Computed values

We ran SevenNet-l3i5 (machine-learned potential) on Rb$_{2}$TaBr$_{6}$ [Fm-3m] and found that its v$_{L}$ (polycrystal) is 1.876 km s⁻¹, its S-wave velocity of the polycrystalline material is 0.964 km s⁻¹ and its θ$_{D}$^el is 97.28 K.
We ran PET-OMat-S (machine-learned potential) on TaCoNiTi [F-43m] and found that its v$_{L}$ (polycrystal) is 4.370 km s⁻¹, its S-wave velocity of the polycrystalline material is 1.248 km s⁻¹ and its θ$_{D}$^el is 176.0 K.
When Hg$_{3}$PbTe$_{4}$ [P-43m] is calculated with r2SCAN, the v$_{L}$ (polycrystal) is 2.361 km s⁻¹, the S-wave velocity of the polycrystalline material is 0.676 km s⁻¹ and the θ$_{D}$^el is 67.83 K.
When Ru$_{3}$Cd$_{7}$ [Im-3m] is calculated with SevenNet-0 (machine-learned potential), the v$_{L}$ (polycrystal) is 3.364 km s⁻¹, the S-wave velocity of the polycrystalline material is 1.537 km s⁻¹ and the θ$_{D}$^el is 185.1 K.
When rock-salt InAs (using the InP cell parameters) is calculated with PET-OMAD-S (machine-learned potential), the v$_{L}$ (polycrystal) is 4.430 km s⁻¹, the S-wave velocity of the polycrystalline material is 1.988 km s⁻¹ and the θ$_{D}$^el is 244.5 K. Experimentally, unstrained InAs (F-43m) has a longitudinal speed of sound of 4.2 km/s, a transverse speed of sound of 2.35 km/s and a Debye temperature of 262 K.
When NpO$_{2}$ [Fm-3m] is calculated with PET-OMat-S (machine-learned potential), the v$_{L}$ (polycrystal) is 4.967 km s⁻¹, the S-wave velocity of the polycrystalline material is 2.605 km s⁻¹ and the θ$_{D}$^el is 367.6 K.
When Cs2NaCoC6N6 [Fm-3m] is calculated with PET-OMat-S (machine-learned potential), the v$_{L}$ (polycrystal) is 3.678 km s⁻¹, the S-wave velocity of the polycrystalline material is 1.884 km s⁻¹ and the θ$_{D}$^el is 227.9 K.
We ran PBEsol on FePtNi$_{14}$ [Amm2] and found that its v$_{L}$ (polycrystal) is 5.956 km s⁻¹, its S-wave velocity of the polycrystalline material is 3.132 km s⁻¹ and its θ$_{D}$^el is 471.8 K.
We ran SevenNet-0 (machine-learned potential) on NaPrRuH$_{6}$ [F-43m] and found that its v$_{L}$ (polycrystal) is 4.212 km s⁻¹, its S-wave velocity of the polycrystalline material is 2.152 km s⁻¹ and its θ$_{D}$^el is 327.3 K.
When ErPdAs [F-43m] is calculated with PET-OMat-S (machine-learned potential), the v$_{L}$ (polycrystal) is 4.064 km s⁻¹, the S-wave velocity of the polycrystalline material is 2.079 km s⁻¹ and the θ$_{D}$^el is 250.6 K.
We ran PET-MAD-S 1.6 (machine-learned potential) on WTlCl$_{6}$ [F-43m] and found that its v$_{L}$ (polycrystal) is 2.109 km s⁻¹, its S-wave velocity of the polycrystalline material is 1.085 km s⁻¹ and its θ$_{D}$^el is 117.5 K.
When RuAl2 [Fm-3m] is calculated with MACE-MPA-0 (machine-learned potential), the v$_{L}$ (polycrystal) is 5.727 km s⁻¹, the S-wave velocity of the polycrystalline material is 2.501 km s⁻¹ and the θ$_{D}$^el is 327.7 K. Experiment gives RuAl2 (orthorhombic TiSi2 type, Fddd) a Debye temperature of 520 K (ceramic, from elastic constants, ultrasonic pulse echo).